When BiOCl (P4/nmm) is measured, the formation enthalpy is -365.3 kJ/mol, or -1.262 eV/atom (E0_1 type, 298 K).
Q: What does DFT (r2SCAN) give for tetragonal BiOCl (P4/nmm)?
A: The ΔEf is -1.4 eV atom⁻¹.

Task: estimate the DFT code (r2SCAN) result for Cu₂O grown in a hydrogen ambient (10^−1 bar, 950 °C, anion share 0) with K at a doping level of 10^20.2 cm⁻³ and given a post-growth anneal at 400 °C (remark: hydrogen from H2 or its compound with the anion, whichever gives it the lower chemical potential).
Answer: acceptor level EA 0.145 eV

Experimentally, Bi2O2Se (I4/mmm) has a volume of 18.49 Å³/atom (diffraction).
Q: What does DFT (PBEsol) give for Bi₂O₂Se (#139)?
A: The cell volume per atom is 18 Å³/atom.

Task: estimate the r2SCAN+rVV10 result for Mg₃Ga₂S₆ (#146).
Answer: calculated density 2.69 g cm⁻³, energy above the convex hull of competing phases 73 meV per atom and cohesive energy Ec 3.96 eV atom⁻¹

Q: What does DFT (r2SCAN) give for ScRh₂Te₄ (#12)?
A: The ΔEf is -0.7 eV atom⁻¹.

Q: What does DFT (r2SCAN) give for a LaTiTa₅Mo₃(001) slab (#129)?
A: The workfunction is 2.9 eV.

Experiment gives PdF2 (P42/mnm) a volume of 13.87 Å³/atom (diffraction).
Q: What does DFT (r2SCAN) give for tetragonal PdF₂?
A: The cell volume per atom is 14 Å³/atom.

Task: estimate the hybrid DFT (HSE06) result for spinel MgIn₂S₄.
Answer: theoretical band gap 2.8 eV

Q: What does r2SCAN+rVV10 give for Al₂TeS₂ (#109)?
A: The cell volume per atom is 25 Å³/atom.

Task: estimate the hybrid DFT (HSE06) result for Sr₂CeO₄ (#55).
Answer: theoretical min. direct gap 4.27 eV

Task: estimate the DFT (r2SCAN) result for BaNi₂As₂ (#123).
Answer: calculated density 6.76 g cm⁻³, energy above the convex hull of competing phases 80 meV per atom, cohesive energy Ec 4.08 eV atom⁻¹ and total DOS at the Fermi energy 0.37 per eV per atom

Q: What does HSE06 defect energies in mass action give for a 4H-SiC sample with 10^20.2 aluminum impurity atoms per cubic centimeter, grown at an anion share of 1 and a temperature of 2100 °C?
A: The common logarithm of the number of holes per cubic centimeter is 19.21 and the supersaturation of the dopant is 0.00406 eV.

Q: What does VASP (PBEsol with hybrid band edges) give for ZnSe with 15% ZnTe, doped with 10^15.87 cm⁻³ Li, grown at 1000 °C with anion share 0.9?
A: The acceptor level EA is 0.0764 eV.

Q: What does DFT (r2SCAN) give for Tl2ZrF6 (P-3m1)?
A: The ΔEf is -3.2 eV atom⁻¹.

Task: estimate the r2SCAN+D4 result for AlOF (#59).
Answer: cell volume per atom 10 Å³/atom

Task: estimate the VASP (PBEsol with hybrid band edges) result for GaP:Zn ([Zn] = 10^19.85 cm⁻³, growth temperature 1000 °C, anion share 0.72).
Answer: common logarithm of the number of holes per cubic centimeter 19.48, acceptor level EA 0.0451 eV and supersaturation of the dopant 0.109 eV

Q: What does DFT (r2SCAN) give for Rb₂Cu₉S₆ (#25)?
A: The calculated density is 4.98 g cm⁻³, the energy above the convex hull of competing phases is 59 meV per atom, the cohesive energy Ec is 3.64 eV atom⁻¹ and the total DOS at the Fermi energy is 0.25 per eV per atom.

Task: estimate the DFT (PBEsol) result for Sm₂CuAuPb₂ (#156).
Answer: cell volume per atom 24 Å³/atom

Task: estimate the DFT (r2SCAN) result for Gd₂Cu₂In (#127).
Answer: cell volume per atom 22 Å³/atom

In experiments on ThSi2 (I41/amd), the formation enthalpy is -42 kcal/mol (Cc (tetragonal, α), 298 K).
Q: What does r2SCAN+rVV10 give for ThSi₂ (#141)?
A: The ΔEf is -0.6 eV atom⁻¹.

Q: What does r2SCAN, against HSE06's band edges give for interstitial hydrogen (Hᵢ) in K₂Tc₃Se₆ (#15)?
A: The donor depth below Ec is 0.27 eV and the ionisation energy of the defect's deepest level with respect to the closer band edge is 0.27 eV.

Q: What does DFT (r2SCAN) give for Th₂Zr₃Pt₃ (#63)?
A: The ΔEf is -0.9 eV atom⁻¹.

When LiErO2 (I41/amd) is measured, the volume is 12.53 Å³/atom (diffraction).
Q: What does DFT (r2SCAN) give for alpha-LiErO₂?
A: The cell volume per atom is 12 Å³/atom.

Q: What does PBEsol against the same mixture give for CsBaInTe₃ (#63) (compare: mixture)?
A: The PBEsol energy relative to the mixture of competing phases is 35 meV per atom.

Task: estimate the DFT (r2SCAN) result for LaRhGa (#62).
Answer: calculated density 8.33 g cm⁻³, energy above the convex hull of competing phases 6 meV per atom, cohesive energy Ec 4.94 eV atom⁻¹ and total DOS at the Fermi energy 0.61 per eV per atom

Task: estimate the r2SCAN+rVV10 result for a Na₂Cd₃Cl₈(011̄5) slab (#166).
Answer: γ_surf 0.3 J/m^2

Q: What does DFT (PBE) give for a RhPb₂(101) slab (#140)?
A: The γ_surf is 0.5 J/m^2.

Q: What does DFT (PBE) give for CaTiB4 (P6/mmm)?
A: The cell volume per atom is 10 Å³/atom.

Task: estimate the DFT (r2SCAN) result for BaPd₂Ga₂ (#129).
Answer: ΔEf -0.7 eV atom⁻¹

Task: estimate the VASP (PBEsol) result for Σ5(210) Cu GB with two segregated B atoms.
Answer: EGB -0.687 J/m^2, interfacial work of separation 3.45 J/m^2 and dilation perpendicular to the boundary plane 0.550 Å

Task: estimate the HSE06+D3 result for CsLiO (P4/nmm).
Answer: net magnetic moment μ 0.0 μB per atom

Task: estimate the r2SCAN+rVV10 result for FeSi₄P₄ (#1).
Answer: cell volume per atom 16 Å³/atom